{"formula": "ZrMnPt2", "sg": "#119", "case": "spins parallel", "xc": "r2SCAN-L", "volume [Å³ per atom]": 16.5}
{"formula": "Rb2IrCl2Br4", "sg": "I4/mmm", "xc": "DFT (PBEsol)", "volume [Å³ per atom]": 29.1}
{"formula": "TiNb15", "sg": "#221", "xc": "r2SCAN meta-GGA", "volume [Å³ per atom]": 18.0}
{"formula": "Al2Hf2O7", "sg": "C2/m", "xc": "DFT (PBEsol)", "volume [Å³ per atom]": 12.1}
{"formula": "CsTaCl6", "sg": "#216", "xc": "DFT-LDA", "volume [Å³ per atom]": 27.6}
{"formula": "Ti3Ta3C4", "sg": "#156", "xc": "DFT (PBEsol)", "volume [Å³ per atom]": 12.6}
{"formula": "Pb4Ge3Sn", "sg": "Amm2", "case": "at 1 GPa", "xc": "DFT (PBEsol)", "volume [Å³ per atom]": 32.2}
{"formula": "kyanite (Al2SiO5)", "case": "-0.8% uniaxial strain along [100]", "xc": "DFT (PBEsol)", "volume [Å³ per atom]": 9.2, "experimental value": "unstrained Al2SiO5 (P-1): volume = 9.17 Å³/atom (298 K, diffraction)"}
{"formula": "Y2ScAlN4", "sg": "#25", "xc": "DFT (PBEsol)", "volume [Å³ per atom]": 12.2}
{"formula": "Cs2NaNF6", "sg": "#225", "case": "at 3 GPa", "xc": "DFT (PBEsol)", "volume [Å³ per atom]": 14.6}
{"formula": "Mg3P2", "sg": "#12", "case": "-1.6% biaxial strain in the (001) plane", "xc": "r2SCAN meta-GGA", "volume [Å³ per atom]": 19.4, "experimental value": "unstrained Mg3P2 (Pn-3m): volume = 20.75 Å³/atom (diffraction)"}
{"formula": "MnHg3Se4", "sg": "P-43m", "case": "+1% biaxial strain in the (111) plane", "xc": "DFT (PBEsol)", "volume [Å³ per atom]": 27.9}
{"formula": "Cs2RbTaS2Se2", "sg": "#37", "xc": "DFT (PBEsol)", "volume [Å³ per atom]": 36.3}
{"formula": "VCrFe4Pt18", "sg": "#139", "case": "-0.8% biaxial strain in the (001) plane", "xc": "DFT (PBEsol)", "remark": "not the ground state", "volume [Å³ per atom]": 14.3}
{"formula": "VMnFeGa", "sg": "#216", "xc": "DFT (PBEsol)", "volume [Å³ per atom]": 11.5}
{"formula": "LaZn2GaAl", "sg": "#44", "case": "+1% biaxial strain in the (001) plane", "xc": "MACE-MPA-0 (machine-learned potential)", "volume [Å³ per atom]": 20.3}
{"formula": "PtTaF6", "sg": "C2/m", "xc": "r2SCAN+rVV10", "volume [Å³ per atom]": 14.4}
{"formula": "AuAg", "sg": "#166", "xc": "BEEF-vdW", "volume [Å³ per atom]": 18.5}
{"formula": "antiperovskite Ba3SnO", "case": "-3% uniaxial strain along [001]", "xc": "r2SCAN meta-GGA", "volume [Å³ per atom]": 32.1, "experimental value": "unstrained Ba3SnO (Pm-3m): volume = 32.34 Å³/atom (diffraction)"}
{"formula": "Lu2HfN2S2", "sg": "I4/mmm", "xc": "DFT (PBEsol)", "volume [Å³ per atom]": 16.3}
{"formula": "TiNi5Cu2", "sg": "#139", "case": "-1.6% biaxial strain in the (001) plane", "xc": "DFT (PBEsol)", "volume [Å³ per atom]": 10.9}
{"formula": "Mg2HgZnSeTe3", "sg": "#25", "xc": "r2SCAN meta-GGA", "volume [Å³ per atom]": 31.1}
{"formula": "Mo3W3Si2", "sg": "#155", "case": "-1% biaxial strain in the (0001) plane", "xc": "SevenNet-l3i5 (machine-learned potential)", "volume [Å³ per atom]": 15.1}
{"formula": "Ti2RuGe2", "sg": "#127", "xc": "HSE12", "volume [Å³ per atom]": 15.2}